Calculated properties

Crystal, Symmetry, System, Theory, Remark, Result, experiment
GaAl2N3, Imm2, at 9 GPa, r2SCAN, -, mean atomic volume 10.3 Å^3/atom, -
PbHgS2, P-3m1, -, PBEsol, doubtful: the cell is unstable against strain in DFT, c11 89.86 GPa; c12 46.94 GPa; c13 52.71 GPa; c33 133.9 GPa; c44 -5.31 GPa, -
Cs2Na2HgP2, R-3m, -, PET-OMat-S+D3(BJ) (machine-learned potential), -, enthalpy of formation -0.29 eV/atom, -
IrNiCu, I4mm, -, PBEsol+SOC, -, density of states within about 0.2 eV of the Fermi energy 1.335 states/eV per atom, -
ScTiAg8, P4/m, -, WC, -, density of states within about 0.2 eV of the Fermi energy 0.307 states/eV per atom, -
Cr2FeAl, Pmmm, +2.4% isotropic strain within the (001) plane, PET-OMat-S (machine-learned potential), -, strain energy 10.72 meV atom⁻¹; avg. in-plane stress (+ = tension) 5.774 GPa, -
α-TiPd, -, -, r2SCAN, -, density of states within about 0.2 eV of the Fermi energy 1.050 states/eV per atom; average electron speed at the Fermi level 3.224 10⁵ m/s, -
OsPdP, F-43m, fixed OsPdAs cell, PBEsol, -, lowest Γ-point phonon frequency excluding acoustic modes (imaginary reported as negative) 176.1 cm-1, -
wurtzite MgTe, P63mc, -, r²SCAN+D3(BJ)-ATM, without LO-TO splitting, highest Γ-point phonon frequency 270 cm-1, -
Cu2STe, P-4m2, +1.6% isotropic strain within the (100) plane, PBEsol, -, mean atomic volume 20.3 Å^3/atom, -
FrGaO2, I-42d, -1.2% isotropic strain within the (001) plane, SG4, -, calculated energy band gap 2.79 eV, -
Zn3Cd2HgTe6, P3m1, -, r2SCAN, -, lowest Γ-point phonon frequency excluding acoustic modes (imaginary reported as negative) 17.66 cm-1, -
RhLiCu4, F-43m, -, MS-B86bl, -, mean atomic volume 12.5 Å^3/atom, -
AlAsO4, Cmmm, -, BLYP, -, electron band mass 0.32 m_0, -
MgB2O4, Cccm, -, PBEsol, -, lowest Γ-point phonon frequency excluding acoustic modes (imaginary reported as negative) 88.82 cm-1; mean high-frequency relative permittivity 2.997; mean long-wavelength refractive index 1.731, "MgB2O4 (phase not stated): refractive index 1.66 (at 589 nm, greatest principal value)"
CaPbHf2O6, Imm2, -, r2SCAN, without LO-TO splitting, highest Γ-point phonon frequency 802 cm-1, -
TiAg5, P4/mmm, -, r2SCAN, "doubtful: a missing or small moment may come from starting with too little spin, or none", lowest Γ-point phonon frequency excluding acoustic modes (imaginary reported as negative) 56.68 cm-1, -
TaWS2Se2, P3m1, -, HSE06+D3(BJ), -, density of states within about 0.2 eV of the Fermi energy 0.343 states/eV per atom, -
Cu2HgSiS4, Pc, -, r2SCAN, without LO-TO splitting, highest Γ-point phonon frequency 512 cm-1, -
RbAg2YCl6, R-3, -, r2SCAN, -, static dielectric constant κ 6.4, -
Ru2PtIn, I4/mmm, -, SCAN, doubtful: it includes the strain energy of another functional's geometry, enthalpy of formation 0.11 eV/atom, -
AgZnF3, Pm-3m, fixed KZnF3 cell, LDA, -, calculated smallest valence-to-conduction band gap at the same k-point 2.034 eV, -
SrMg5, F-43m, -, PBEsol, -, density of states within about 0.2 eV of the Fermi energy 0.556 states/eV per atom; free-carrier plasma energy averaged over all directions 5.097 eV; ρ × λ (directional average) 14.49 10⁻¹⁶ Ω m², -
Sc2S3, C2/m, -, PET-OMAD-S (machine-learned potential), -, bulk elastic modulus 58 GPa, -
CaAl2O4, P21/m, -1.6% biaxial strain in the (001) plane, DSH, -, calculated smallest valence-to-conduction band gap at the same k-point 8.752 eV, -
Y6AsPSe4, C2/m, -, PET-OMAD-S (machine-learned potential), -, "speed of sound (shear waves, polycrystal) 2.612 km s⁻¹; θD from the mean sound velocity 306.1 K", -
Mg3Lu, Fm-3m, -, LDA+U, -, lowest Γ-point phonon frequency excluding acoustic modes (imaginary reported as negative) 159.8 cm-1, -
Ge2SiC, P3m1, -, optPBE-vdW, -, mean atomic volume 17.2 Å^3/atom, -
MoPdGa, P-6m2, -, r2SCAN, -, enthalpy of formation -0.07 eV/atom, -
Ca4SnP, P4/mmm, -, PBEsol, -, enthalpy of formation -0.77 eV/atom, -
TiIrGe, P63/mmc, -, r2SCAN, -, calculated energy band gap 0.00 eV, "TiIrGe (Pnma): band gap 0 eV (a metal, no gap)"
HfSi, Cmcm, -, MS-B86bl, -, enthalpy of formation -0.78 eV/atom, HfSi (Pnma): formation enthalpy -142 kJ/mol (298 K)